At the GGA-PBEsol level, carbon [Fd-3m, #227] shows a bulk modulus K of 449 GPa. In experiments on it, the bulk modulus is 444 GPa (diamond, 298 K, isothermal, Reuss, from equation of state).
At the MACE-MPA-0+D3(BJ) (machine-learned potential) level, Li3TaNb2O9 [Cm] shows a bulk modulus K of 141 GPa.
At the SevenNet-l3i5 (machine-learned potential) level, PtCo4Fe5 [P4/mmm, #123] shows a bulk modulus K of 211 GPa.
At the GGA-PBEsol level, GaInSe2 [P4/mmm, #123] shows a bulk modulus K of 62 GPa.
At the PET-OMat-S (machine-learned potential) level, AlInN2 [P4/mmm, #123] shows a bulk modulus K of 187 GPa.
According to PET-MAD-S 1.6+D3(BJ) (machine-learned potential), B4 zinc oxide has a bulk modulus K of 151 GPa. As measured, ZnO (P63mc) has a bulk modulus of 143 GPa (wurtzite).
According to PET-MAD-S 1.6 (machine-learned potential), rock-salt LiCl [Fm-3m] has a bulk modulus K of 35 GPa. Experiment gives it a bulk modulus of 29.65 GPa (rock salt, 295 K, isothermal, ultrasonic pulse).
At the PET-OMat-S (machine-learned potential) level, RuCuAg [P3m1, #156] shows a bulk modulus K of 162 GPa.
According to PET-OMAD-S (machine-learned potential), SnSi2C3 [Cmc2_1, #36] has a bulk modulus K of 184 GPa.
According to GGA-PBE, L12 lanthanum tristannide [Pm-3m, #221] has a bulk modulus K of 55 GPa. Experiment gives it a bulk modulus of 51.5 GPa (295 K, from elastic constants of the neutron phonon dispersion).
At the PET-OMat-S (machine-learned potential) level, Hg3BeO4 [I-42m, #121] shows a bulk modulus K of 101 GPa.
According to PET-OMat-S (machine-learned potential), PbGe4SiN8 [C2/m] has a bulk modulus K of 181 GPa.
According to MACE-MPA-0 (machine-learned potential), MgSrS2 [P4/mmm, #123] has a bulk modulus K of 56 GPa.
At the DFT-LDA level, B2 ScCd [Pm-3m] shows a bulk modulus K of 86 GPa.
At the GGA-PBEsol level, Ga3SbAs2 [P3m1, #156] shows a bulk modulus K of 61 GPa.
According to GGA-PBE, HgNi3C [Pm-3m, #221] has a bulk modulus K of 190 GPa.
According to r²SCAN, half-Heusler NiTiSi has a bulk modulus K of 171 GPa.
According to GGA-PBEsol, fluorite-type PtGa2 [Fm-3m] has a bulk modulus K of 133 GPa.
At the MACE-MPA-0 (machine-learned potential) level, NdMnO3 [Pm-3m] (remark: not the ground state) shows a bulk modulus K of 183 GPa.
According to PBE+D3(BJ), Ga4Te3Se [P-3m1, #164] (P-3m1 ordered phase, 17% dissimilar pairs) has a bulk modulus K of 27 GPa.
According to rev-vdW-DF2, LiPdAl2 [Fm-3m] (at 5 GPa) has a bulk modulus K of 130 GPa.
According to PBE+U, cubic cesium manganese fluoride (remark: not the ground state) has a bulk modulus K of 59 GPa.
According to MACE-MPA-0 (machine-learned potential), scandium nitride [P6_3/mmc, #194] (NiAs-type before relaxation) has a bulk modulus K of 184 GPa. In the lab, ScN (Fm-3m) shows a bulk modulus of 221 GPa (powder, synchrotron XRD in a diamond anvil cell to 53.9 GPa).
According to Stillinger-Weber (force field), HgCd2S2Se [P3m1] has a bulk modulus K of 61 GPa.
According to PET-OMat-S (machine-learned potential), Nb3AsP2 [Imm2, #44] has a bulk modulus K of 174 GPa.
At the r²SCAN level, Hg4ZnS5 [I-4m2, #119] shows a bulk modulus K of 62 GPa.
At the GGA-PBE level, ZnBe5 [P6/mmm, #191] shows a bulk modulus K of 108 GPa.
At the PBE+D3(BJ) level, platinum disulfide [P-3m1, #164] shows a bulk modulus K of 61 GPa.
At the PET-MAD-S 1.6 (machine-learned potential) level, Rb4PtPdF12 [R-3m] shows a bulk modulus K of 21 GPa.
At the PET-MAD-S 1.6 (machine-learned potential) level, WHfN [Cm, #8] shows a bulk modulus K of 264 GPa.
According to PET-OMAD-S (machine-learned potential), CaNaI3 [Pnma, #62] has a bulk modulus K of 9 GPa.
According to GFN1-xTB (tight binding), Sn3GeSi [R3m, #160] has a bulk modulus K of 64 GPa.